{"formula": "monoclinic PtCl3I", "sg": "C2/m", "case": "+1.2% biaxial strain in the (001) plane", "xc": "rVV10", "volume [Å³/atom]": 26}
{"formula": "trigonal Y2CN2O2", "sg": "P-3m1", "case": "+3% biaxial strain in the (0001) plane", "xc": "PET-OMAD-S (machine-learned potential)", "energy relative to the unstrained cell [meV/atom]": 15.34, "mean in-plane stress, positive in tension [GPa]": 5.790}
{"formula": "monoclinic Zr8AgAuIn2", "sg": "C2/m", "case": "+1% biaxial strain in the (001) plane", "xc": "r²SCAN", "longest distance from Zr to its first shell of neighbours [Å]": 3.195, "strain normal to the (001) plane [%]": -1.118}
{"formula": "Sc2SbAsO6", "sg": "R3m", "xc": "MACE-MPA-0 (machine-learned potential)", "bulk modulus [GPa]": 83}
{"formula": "monoclinic CsKIn2O2", "sg": "Cm", "case": "+1.2% shear strain between [001] and [010]", "xc": "r²SCAN", "lowest optical phonon at the zone centre (negative if imaginary) [cm⁻¹]": 54.22}
{"formula": "2H-SiC", "sg": "P63mc", "case": "-4.5% uniaxial strain along [0001]", "xc": "SevenNet-0 (machine-learned potential)", "energy relative to the unstrained cell [meV/atom]": 24.99, "uniaxial stress, positive in tension [GPa]": -16.59}
{"formula": "trigonal KScS2", "sg": "P-3m1", "xc": "r²SCAN", "volume [Å³/atom]": 23, "measured": "KScS2 (R-3m): volume 22.76 Å³/atom (292 K, diffraction)"}
{"formula": "orthorhombic CN", "sg": "Pnnm", "case": "+1% uniaxial strain along [010]", "xc": "optB88-vdW", "energy relative to the unstrained cell [meV/atom]": 0.794, "uniaxial stress, positive in tension [GPa]": 4.378}
{"formula": "rhombohedral CsAsS2", "sg": "R-3m", "xc": "DD-RSH-CAM", "theoretical smallest direct gap [eV]": 2.248}
{"formula": "hexagonal Mg4IrRhGe2", "sg": "P-6m2", "xc": "r2SCAN+SOC", "volume [Å³/atom]": 17}
{"formula": "orthorhombic Mo3Mn", "sg": "Cmmm", "xc": "r²SCAN", "density of states within about 0.2 eV of the Fermi level [states/eV per atom]": 0.800, "mean Fermi velocity [10⁵ m/s]": 4.599, "spin polarisation near the Fermi level [%]": -5.66, "largest spin moment on one atom [μB]": 3.225}
{"formula": "rhombohedral In4P3As", "sg": "R-3m", "xc": "PBEsol", "lattice constant a [Å]": 3.890, "lattice constant c [Å]": 38.24, "density [g/cm³]": 6.234, "mean distance to the nearest neighbour [Å]": 2.731}
{"formula": "HfSnO4", "sg": "Pmmm", "xc": "LDA", "remark": "doubtful: it includes the strain energy of another functional's geometry", "formation energy [eV/atom]": -3.0}
{"formula": "triclinic AuN2Te", "sg": "P-1", "xc": "r2SCAN+D3(BJ)", "remark": "doubtful", "mean electron effective mass [m_e]": 0.74}
{"formula": "Nb2PbC", "sg": "P63/mmc", "xc": "HSE06", "density of states within about 0.2 eV of the Fermi level [states/eV per atom]": 0.327, "shear modulus (Hill average) [GPa]": 77.10, "Young's modulus (Hill average) [GPa]": 200.1, "elastic constant C11 [GPa]": 262.4, "elastic constant C12 [GPa]": 96.55, "elastic constant C13 [GPa]": 131.2}
{"formula": "trigonal GeSi7", "sg": "P3m1", "xc": "r²SCAN", "theoretical smallest direct gap [eV]": 1.190}
{"formula": "orthorhombic IrCuAl2", "sg": "Cmme", "xc": "HISS", "theoretical band gap [eV]": 0.0}
{"formula": "monoclinic Cu2HgSiSTe2Se", "sg": "Cm", "case": "+2.4% shear strain between [001] and [010]", "xc": "r²SCAN", "energy relative to the unstrained cell [meV/atom]": 1.188, "shear stress [GPa]": 0.648}
{"formula": "orthorhombic MoPt2", "sg": "Immm", "case": "-1.5% uniaxial strain along [100]", "xc": "HSE06", "volume [Å³/atom]": 15, "measured": "unstrained MoPt2 (Immm): volume 15.06 Å³/atom (diffraction)"}
{"formula": "HfTi4Mn", "sg": "C2/m", "xc": "MACE-MPA-0 (machine-learned potential)", "remark": "without LO-TO splitting", "highest zone-center phonon frequency [cm-1]": 221}
{"formula": "monoclinic Ga3SbS3", "sg": "Cm", "xc": "PBEsol", "formation energy [eV/atom]": -0.5}
{"formula": "KAgSiF6", "sg": "P312", "xc": "PET-MAD-S 1.6 (machine-learned potential)", "volume [Å³/atom]": 16}
{"formula": "cubic KLiO", "sg": "F-43m", "case": "on the lattice of LiAgO", "xc": "LDA", "lowest optical phonon at the zone centre (negative if imaginary) [cm⁻¹]": 272.5}
{"formula": "cubic Ta2WTi", "sg": "Fm-3m", "case": "on the lattice of Ta2WCu", "xc": "LDA (VWN)", "density of states within about 0.2 eV of the Fermi level [states/eV per atom]": 1.371, "mean Fermi velocity [10⁵ m/s]": 4.922}
{"formula": "tetragonal RbInS2", "sg": "I4/mcm", "case": "on the lattice of KInS2", "xc": "CAM-B3LYP", "theoretical band gap [eV]": 6.1}
{"formula": "tetragonal BaPbO3", "case": "+1% biaxial strain in the (100) plane", "xc": "r²SCAN", "lowest optical phonon at the zone centre (negative if imaginary) [cm⁻¹]": -45.74}
{"formula": "orthorhombic NbAu2", "sg": "Cmcm", "xc": "BEEF-vdW", "remark": "doubtful: it includes the strain energy of another functional's geometry", "formation energy [eV/atom]": 0.0}
{"formula": "Rb5AuI4", "sg": "I4/mmm", "case": "+1% biaxial strain in the (001) plane", "xc": "AM05", "energy relative to the unstrained cell [meV/atom]": 0.618, "mean in-plane stress, positive in tension [GPa]": 0.208}
{"formula": "trigonal Ac2O3", "sg": "P-3m1", "xc": "PBEsol", "volume [Å³/atom]": 18, "measured": "volume 18.16 Å³/atom (diffraction)"}
{"formula": "orthorhombic SiS2", "sg": "Ibam", "case": "-3% uniaxial strain along [100]", "xc": "rVV10", "volume [Å³/atom]": 24, "measured": "unstrained SiS2 (Ibam): volume 24.96 Å³/atom (diffraction)"}
{"formula": "tetragonal InAl2P2Sb", "sg": "I-4m2", "xc": "PBEsol", "remark": "doubtful", "static dielectric constant": 13}
{"formula": "orthorhombic Pt2IrZn", "sg": "Cmmm", "xc": "HSE06", "formation energy [eV/atom]": -0.3}